First-principles data

With r²SCAN, we obtain for ErZnGa [P6₃mc, #186] a ρ of 8.68 g/cm^3, an energy above the convex hull of competing phases of -64 meV/atom and a density of states at the Fermi energy of 0.12 per eV per atom.
Calculations on KLiBeF4 [C2/c] with r2SCAN+rVV10 yield a ΔHf of -3.26 eV/atom.
Calculations on InGa₂AsTe₃ [Cm, #8] (temperature: 300, bands: hse06, carriers: holes, doping: 19) with perturbation theory (r2SCAN) yield an electronic dielectric constant supplied to AMSET of 10.5.
With r²SCAN, we obtain for Ca₃In₂P₄ [Pnnm, #58] a mean atomic volume of 24.0 Å³/atom.
Calculations on YNbO₄ [I4₁/amd, #141] with HSE yield a net magnetization of 0.00 μB per atom.
With r2SCAN+rVV10, we obtain for CsCaBr₃ [Pnma, #62] a ρ of 3.81 g/cm^3, an energy above the convex hull of competing phases of -16 meV/atom and a cohesive energy Ec of 3.74 eV/atom. Experimentally, CsCaBr3 (Pm-3m) has a density of 3.72 g/cm³ (Eu2+-doped).
With r²SCAN, we obtain for Ta₂CrOs [Fm3̄m, #225] a theoretical band gap Eg of 0.00 eV.
With r2SCAN+rVV10, we obtain for CsZnSb [P63/mmc] a lowest Γ-point optical vibrational wavenumber of 37 cm^-1 and a highest Γ-point phonon frequency including LO–TO splitting of 219 cm^-1.
With r²SCAN, we obtain for IrPtB [Fddd, #70] a ΔHf of -0.05 eV/atom.
Calculations on NbN₂ [P6̄m2, #187] with r²SCAN yield a theoretical band gap Eg of 0.00 eV.
With r2SCAN+rVV10, we obtain for TeO2 [P-421m] (remark: without LO-TO splitting) a highest optical phonon frequency at Γ of 787 cm^-1. As measured, TeO2 (alpha-TeO2 tetragonal, P41212) has a highest zone-centre phonon of 784 cm⁻¹ (single crystal, polarized Raman).
With a learned potential, Reuss's bound at 300 K, on a structure that the potential relaxed and DFT didn't, we obtain for BaLa12Ru4 [Im-3] a KR (300 K, MLIP) of 27 GPa.
With r2SCAN, averaged at 300 K, we obtain for 2H-WSeS [P63mc] a ⟨mh*⟩ of 0.74 m0.
Calculations on MoTe₂O₇ [Pmn2₁, #31] with r2SCAN+D4 yield a net magnetization of 0.00 μB per atom.
Calculations on Na₂BaP₂ [I4/mmm, #139] with r2SCAN, without spin-orbit coupling yield a me* of 0.45 m0.
With PBEsol, for the best-conducting or the mean polarisation, we obtain for Heusler DyPd₂In (wavelength: 633, thickness: 10) (remark: above a zero of ε1 at 2.36 eV that is too damped to count) a first plasmon energy Ep (best-conducting or mean polarisation) of 11.64 eV.